Calculated properties

[r²SCAN+U] TiTaO4 (Pc) (remark: the magnetic order is undecided): maximum atomic magnetic moment μ_max = 0.69 μB, magnetisation μ0M = 0.17 T, ferromagnetic stabilization energy relative to the lowest competing magnetic order = 0.0 meV per magnetic atom
[r²SCAN+rVV10] PaSbTe (I4/mmm, tetragonal): maximum atomic magnetic moment μ_max = 1.14 μB, magnetisation μ0M = 0.00 T, spin polarization ratio at the Fermi energy (absolute value) = 0.0 %, ferromagnetic stabilization energy relative to the lowest competing magnetic order = -22 meV per magnetic atom
[DFT-r2SCAN] NaOs₃O₉ (P3̄m1, trigonal): maximum atomic magnetic moment μ_max = 0.38 μB, magnetisation μ0M = 0.00 T, spin polarization ratio at the Fermi energy (absolute value) = 0.0 %, ferromagnetic stabilization energy relative to the lowest competing magnetic order = -12 meV per magnetic atom
[DFT-r2SCAN] Gd2Ir5SnSi2 (P4/mbm): maximum atomic magnetic moment μ_max = 7.01 μB, magnetisation μ0M = 0.98 T, spin polarization ratio at the Fermi energy (absolute value) = 2 %, ferromagnetic stabilization energy relative to the lowest competing magnetic order = 10 meV per magnetic atom
[r²SCAN+U] NiO(OH) (nickel(III) oxyhydroxide) (C2/c, monoclinic): maximum atomic magnetic moment μ_max = 1.67 μB, magnetisation μ0M = 0.34 T
[DFT-r2SCAN] FeSc2O4(OH) (P3m1): maximum atomic magnetic moment μ_max = 3.64 μB, magnetisation μ0M = 0.00 T, ferromagnetic stabilization energy relative to the lowest competing magnetic order = -305 meV per magnetic atom
[r²SCAN+U] Sr₃YbNiO₆ (C2/c, monoclinic) (remark: the magnetic order is undecided): maximum atomic magnetic moment μ_max = 1.02 μB, magnetisation μ0M = 0.00 T
[DFT-r2SCAN] Sr₂RhOsO₆ (I4/m, tetragonal): maximum atomic magnetic moment μ_max = 1.26 μB, magnetisation μ0M = 0.28 T, ferromagnetic stabilization energy relative to the lowest competing magnetic order = 9 meV per magnetic atom
[r²SCAN+rVV10] CsBa₂CrTe₅ (Amm2, orthorhombic) (remark: the magnetic order is undecided): maximum atomic magnetic moment μ_max = 3.22 μB, magnetisation μ0M = 0.10 T, spin polarization ratio at the Fermi energy (absolute value) = 19 %, ferromagnetic stabilization energy relative to the lowest competing magnetic order = 2.4 meV per magnetic atom
[r²SCAN+U] Co3Mn7O16 (Pm): maximum atomic magnetic moment μ_max = 3.93 μB, magnetisation μ0M = 0.79 T, ferromagnetic stabilization energy relative to the lowest competing magnetic order = -33 meV per magnetic atom
[r²SCAN+U] MgNi₂O₄ (I4₁/amd, tetragonal): maximum atomic magnetic moment μ_max = 0.98 μB, magnetisation μ0M = 0.33 T
[DFT-r2SCAN] La₂AlGe₂ (Amm2, orthorhombic) (remark: the magnetic order is undecided): maximum atomic magnetic moment μ_max = 0.19 μB, magnetisation μ0M = 0.05 T, spin polarization ratio at the Fermi energy (absolute value) = 5 %, ferromagnetic stabilization energy relative to the lowest competing magnetic order = 2 meV per magnetic atom
[DFT-HSE06] Fe₂IrTcO₈ (P2, monoclinic): maximum atomic magnetic moment μ_max = 3.91 μB, magnetisation μ0M = 0.00 T, ferromagnetic stabilization energy relative to the lowest competing magnetic order = -95 meV per magnetic atom
[DFT-r2SCAN] La₈Ni₄Al₄I₃ (P6̄m2, hexagonal) (remark: the magnetic order is undecided): maximum atomic magnetic moment μ_max = 0.07 μB, magnetisation μ0M = 0.00 T, spin polarization ratio at the Fermi energy (absolute value) = 2 %, ferromagnetic stabilization energy relative to the lowest competing magnetic order = 4 meV per magnetic atom
[DFT-r2SCAN] Ca4Fe2Al2O11 (C2): maximum atomic magnetic moment μ_max = 2.87 μB, magnetisation μ0M = 0.00 T, ferromagnetic stabilization energy relative to the lowest competing magnetic order = -7.4 meV per magnetic atom
[DFT-r2SCAN] eta-carbide Mo₆Co₆C (remark: the magnetic order is undecided): maximum atomic magnetic moment μ_max = 1.70 μB, magnetisation μ0M = 0.69 T, spin polarization ratio at the Fermi energy (absolute value) = 42 %
[DFT-r2SCAN] SrZrF₅ (C2/c, monoclinic): maximum atomic magnetic moment μ_max = 0.31 μB, magnetisation μ0M = 0.00 T, ferromagnetic stabilization energy relative to the lowest competing magnetic order = -58 meV per magnetic atom
[DFT-r2SCAN] NaFe₂CuAs₂ (P4/nmm, tetragonal): maximum atomic magnetic moment μ_max = 2.78 μB, magnetisation μ0M = 0.00 T, spin polarization ratio at the Fermi energy (absolute value) = 0.0 %, ferromagnetic stabilization energy relative to the lowest competing magnetic order = -33 meV per magnetic atom
[r²SCAN+rVV10] ReF4 (I4/mmm): maximum atomic magnetic moment μ_max = 1.33 μB, magnetisation μ0M = 0.00 T, ferromagnetic stabilization energy relative to the lowest competing magnetic order = -179 meV per magnetic atom
[r²SCAN+U] ordered Sr₀.₅Ca₀.₅MoO₃ (P2₁/m, monoclinic): maximum atomic magnetic moment μ_max = 1.08 μB, magnetisation μ0M = 0.00 T, ferromagnetic stabilization energy relative to the lowest competing magnetic order = -78 meV per magnetic atom
[r²SCAN+rVV10] NaSc₂I₆ (P3, trigonal): maximum atomic magnetic moment μ_max = 0.30 μB, magnetisation μ0M = 0.00 T, ferromagnetic stabilization energy relative to the lowest competing magnetic order = -26 meV per magnetic atom
[r²SCAN+U] NiMnF₄ (I4₁md, tetragonal): maximum atomic magnetic moment μ_max = 4.22 μB, magnetisation μ0M = 0.00 T, ferromagnetic stabilization energy relative to the lowest competing magnetic order = -25 meV per magnetic atom
[DFT-PBE] NpRu2Si2 (I4/mmm): maximum atomic magnetic moment μ_max = 3.45 μB, magnetisation μ0M = 0.50 T, spin polarization ratio at the Fermi energy (absolute value) = 29 %, ferromagnetic stabilization energy relative to the lowest competing magnetic order = 13 meV per magnetic atom [observed: ordered moment 1.5 μB (for Np)]
[r²SCAN+U] Na2Ca3V2F12 (Cm): maximum atomic magnetic moment μ_max = 2.21 μB, magnetisation μ0M = 0.00 T, ferromagnetic stabilization energy relative to the lowest competing magnetic order = -70.6 meV per magnetic atom
[DFT-PBE] Y₂In (P6₃/mmc, hexagonal): maximum atomic magnetic moment μ_max = 0.16 μB, magnetisation μ0M = 0.06 T, spin polarization ratio at the Fermi energy (absolute value) = 38 %, ferromagnetic stabilization energy relative to the lowest competing magnetic order = 2 meV per magnetic atom
[r²SCAN+U] KBiFe₂O₅ (P4/mmm, tetragonal): maximum atomic magnetic moment μ_max = 3.71 μB, magnetisation μ0M = 0.00 T, ferromagnetic stabilization energy relative to the lowest competing magnetic order = -293 meV per magnetic atom
[DFT-r2SCAN] Ac₂Fe₂O₃Se₂ (I4/mmm, tetragonal): maximum atomic magnetic moment μ_max = 3.26 μB, magnetisation μ0M = 0.00 T, ferromagnetic stabilization energy relative to the lowest competing magnetic order = -29 meV per magnetic atom
[r²SCAN+U] Rb2VF6 (C2/m) (remark: the magnetic order is undecided): maximum atomic magnetic moment μ_max = 0.78 μB, magnetisation μ0M = 0.08 T, ferromagnetic stabilization energy relative to the lowest competing magnetic order = 0.0 meV per magnetic atom
[DFT-r2SCAN] Rb₂IrF₆ (P3̄m1, trigonal): maximum atomic magnetic moment μ_max = 0.52 μB, magnetisation μ0M = 0.00 T, ferromagnetic stabilization energy relative to the lowest competing magnetic order = -1 meV per magnetic atom
[r²SCAN+U] BaLaAgFeO₅ (Pmmm, orthorhombic): maximum atomic magnetic moment μ_max = 3.66 μB, magnetisation μ0M = 0.00 T, ferromagnetic stabilization energy relative to the lowest competing magnetic order = -68 meV per magnetic atom
[DFT-r2SCAN] Cs₂MnPdF₆ (Fm3̄m, cubic): maximum atomic magnetic moment μ_max = 3.98 μB, magnetisation μ0M = 0.21 T, ferromagnetic stabilization energy relative to the lowest competing magnetic order = 67 meV per magnetic atom
[DFT-r2SCAN] CuNiF6 (P-1) (remark: the magnetic order is undecided): maximum atomic magnetic moment μ_max = 1.05 μB, magnetisation μ0M = 0.13 T, spin polarization ratio at the Fermi energy (absolute value) = 100 %, ferromagnetic stabilization energy relative to the lowest competing magnetic order = -100 meV per magnetic atom